Within hybrid DFT (HSE06), Rh2O3 (space group Ia-3) is found to have an atomic volume of 11 Å³ per atom. In the lab, IrTe2 (C2) shows a volume of 23.77 Å³/atom (100 K, diffraction). IrTe2 (space group Pnnm) was studied in vdW-DF-cx, where its atomic volume equals 24 Å³ per atom.